Simulation summary

| compound | space group | case | measured | theory | remark | result |
|---|---|---|---|---|---|---|
| smithsonite (zinc carbonate) | R-3c | - | a = 4.653 Å (smithsonite) | B3LYP | - | a-axis length 4.694 Å; length of lattice vector c 15.278 Å |
| Lu2O3 | Ia-3 | - | a = 10.37 Å (cubic) | HSE06+D3 | - | a-axis length 10.315 Å |
| CsLaP4O12 | P2_1 | - | - | r²SCAN0 | - | theoretical energy band gap 8.32 eV |
| pyrite-type ruthenium disulfide | Pa-3 | - | smallest direct gap = 1.85 eV | RPBE | - | theoretical direct band gap 0.85 eV |
| tetragonal spinel zinc manganite | - | - | - | HSEsol | in its own antiferromagnetic order | net magnetization 0.00 μB per atom |
| hexagonal vanadium diboride | - | - | - | vdW-DF3-opt2 | - | single-crystal elastic constant C33 494 GPa; single-crystal elastic constant C44 231 GPa; single-crystal elastic constant C66 284 GPa |
| hcp scandium | P6_3/mmc | - | shear modulus = 29.1 GPa (hexagonal), Young's modulus = 74.4 GPa (CRC handbook value), Poisson's ratio = 0.279 (α), C11 = 95 GPa, C12 = 45.7 GPa (hcp, single crystal, 298 K), C13 = 29.4 GPa (hcp, single crystal, 298 K) | BLYP | - | rigidity modulus μ of the isotropic aggregate 30.4 GPa; polycrystalline Young's modulus E 76.5 GPa; ν_iso 0.256; single-crystal elastic constant C11 95.1 GPa; single-crystal elastic constant C12 34.6 GPa; single-crystal elastic constant C13 28.6 GPa |
| calcium iodide | P-3m1 | lattice parameters and atomic positions from r2SCAN+rVV10 | band gap = 6.0 eV | B3LYP | it relaxed far from the starting structure | theoretical energy band gap 4.94 eV |
| bixbyite-type thallic oxide | - | - | formation enthalpy = -93.3 kcal/mol (298 K) | revTPSS | - | ΔHf -0.68 eV/atom |
| CaB3O3(OH)5·4H2O | P2_1/c | - | - | r²SCAN0 | - | ΔHf -1.67 eV/atom |
| ferruccite (NaBF4) | Cmcm | - | formation enthalpy = -1845 kJ/mol (298 K, Kubaschewski's thermochemical tables) | DFT-r2SCAN | - | ΔHf -3.16 eV/atom |
| lithium thiogermanate | Pnma | - | band gap = 4.13 eV (orthorhombic) | DFT-PBEsol | - | theoretical direct band gap 2.44 eV |
| Th3P4-type La3S4 | - | - | formation enthalpy = -401 kcal/mol (298 K) | PBE+D3 | - | ΔHf -2.29 eV/atom |
| K3Cr2P3S12 | P21/c | - | - | optB88-vdW | it relaxed far from the starting structure; in its own antiferromagnetic order | net magnetization 0.00 μB per atom |
| cubic diamond (carbon) | - | - | shear modulus = 535 GPa (diamond), Young's modulus = 1143 GPa (diamond, CVD), Poisson's ratio = 0.07 (diamond, CVD), C11 = 1076.4 GPa (cubic, 298 K), C12 = 125 GPa (diamond, single crystal, 298 K, adiabatic) | optB88-vdW | - | rigidity modulus μ of the isotropic aggregate 516 GPa; polycrystalline Young's modulus E 1107 GPa; ν_iso 0.0717; single-crystal elastic constant C11 1050 GPa; single-crystal elastic constant C12 121 GPa; single-crystal elastic constant C13 121 GPa |
| spinel manganese ferrite | Fd-3m | at the r2SCAN+U geometry | - | LAK | - | theoretical direct band gap 0.38 eV |